Task: estimate the GGA-PBEsol result for cinnabar-phase HgSe.
Answer: volume 23 Å³/atom
Experiment gives HgSe (F-43m) a volume of 28.07 Å³/atom (diffraction).

Q: What does GGA-PBEsol give for tetragonal NiPt2Re [P4/mmm]?
A: The volume is 14 Å³/atom.

Task: estimate the GGA-PBE result for tetragonal MgKSb [P4/nmm] (biaxial ε_∥ = -3%, (110) plane).
Answer: volume 32 Å³/atom
Experiment gives unstrained MgKSb (P4/nmm) a volume of 31.65 Å³/atom (diffraction).

Task: estimate the GGA-PBEsol result for HfZr2Se6 [P-3m1].
Answer: volume 23 Å³/atom

Task: estimate the GGA-PBEsol result for alpha-Si3N4 [P31c] (-3.6% biaxial strain in the (0001) plane).
Answer: volume 10 Å³/atom
In the lab, unstrained Si3N4 (P31c) shows a volume of 10.49 Å³/atom (diffraction).

Task: estimate the r2SCAN+rVV10 result for orthorhombic CoGeH3 [Cmcm] (4 GPa).
Answer: volume 8 Å³/atom

Task: estimate the AM05 result for IrAgCuIn [Pmmm].
Answer: volume 15 Å³/atom

Q: What does r²SCAN give for orthorhombic AlCuCoTa [Pmm2]?
A: The volume is 14 Å³/atom.

Q: What does rSCAN give for Cu3Au-type InNi3?
A: The volume is 13 Å³/atom.

Task: estimate the GGA-PBE result for monoclinic SnZnO3 [Cm].
Answer: volume 13 Å³/atom

Q: What does r²SCAN give for trigonal Te [P3221] (4 GPa)?
A: The volume is 31 Å³/atom.
As measured, Te (P3121) at ambient pressure has a volume of 34.00 Å³/atom (diffraction).

Task: estimate the PET-MAD-S 1.6 (machine-learned potential) result for hexagonal AlNbTiC [P63mc].
Answer: volume 14 Å³/atom

Task: estimate the GGA-PBEsol result for AlGa2Sb3 [P3m1].
Answer: volume 29 Å³/atom

Q: What does GGA-PBEsol give for rhombohedral CuCo6 [R-3m] (biaxial ε_∥ = -2%, (0001) plane)?
A: The volume is 10 Å³/atom.

Task: estimate the GGA-PBE result for monoclinic VHfSi8C10 [Cm].
Answer: volume 11 Å³/atom

Task: estimate the PBE+U result for trigonal V2CoSr3O9 [P-3m1].
Answer: volume 12 Å³/atom

Task: estimate the r²SCAN result for B1 CdTe.
Answer: volume 28 Å³/atom
When CdTe (F-43m) is measured, the volume is 34.01 Å³/atom (diffraction).

Q: What does LDA give for 4H-ZnS [P63mc]?
A: The volume is 19 Å³/atom.
Experimentally, it has a volume of 19.81 Å³/atom (4-layer polytype, diffraction).

Q: What does LDA give for InAg4Cd2Sn [R-3m]?
A: The volume is 19 Å³/atom.

Q: What does PET-OMat-S (machine-learned potential) give for monoclinic VNb3Ti2N6 [Cm] (biaxial ε_∥ = -3%, (001) plane)?
A: The volume is 10 Å³/atom.

Task: estimate the LDA result for trigonal TeSe [P3221] (biaxial ε_∥ = +0.8%, (0001) plane).
Answer: volume 28 Å³/atom

Q: What does rev-vdW-DF2 give for monoclinic ordered MnPS1.5Se1.5 [Cm] (biaxial ε_∥ = -1.5%, (001) plane)?
A: The volume is 21 Å³/atom.

Task: estimate the r²SCAN result for tetragonal SnCuAg [I4mm] (16 GPa).
Answer: volume 16 Å³/atom

Task: estimate the SevenNet-0 (machine-learned potential) result for trigonal ZnCaO2 [P3m1].
Answer: volume 15 Å³/atom

Task: estimate the GGA-PBE result for α-Sn.
Answer: volume 37 Å³/atom
In experiments on it, the volume is 34.19 Å³/atom (diffraction).

Q: What does r²SCAN give for chalcopyrite MgSiN2 (under uniaxial strain of -0.8% in the [001] direction)?
A: The volume is 11 Å³/atom.

Task: estimate the PET-OMAD-S+D3(BJ) (machine-learned potential) result for orthorhombic Sb2Te3 [Pnma].
Answer: volume 29 Å³/atom
As measured, Sb2Te3 (R-3m) has a volume of 31.97 Å³/atom (302 K, diffraction).

Q: What does MACE-MPA-0 (machine-learned potential) give for cubic LiI?
A: The volume is 28 Å³/atom.
Measurements on it find a volume of 27.00 Å³/atom (diffraction).

Q: What does BLYP give for orthorhombic NiCoB [Ima2] (remark: doubtful)?
A: The volume is 9 Å³/atom.

Task: estimate the Stillinger-Weber (force field) result for trigonal ordered Cd0.25Hg0.75S [P3m1].
Answer: volume 25 Å³/atom

Q: What does GGA-PBE give for trigonal GeSi5 [P31m]?
A: The volume is 21 Å³/atom.

Q: What does PET-MAD-S 1.6+D3(BJ) (machine-learned potential) give for trigonal Se (biaxial ε_∥ = +0.8%, (0001) plane) (remark: doubtful: it relaxed to a cell whose proportions differ from the given one's by over 8%)?
A: The volume is 28 Å³/atom.
Experimentally, unstrained Se (P3121) has a volume of 26.10 Å³/atom (diffraction).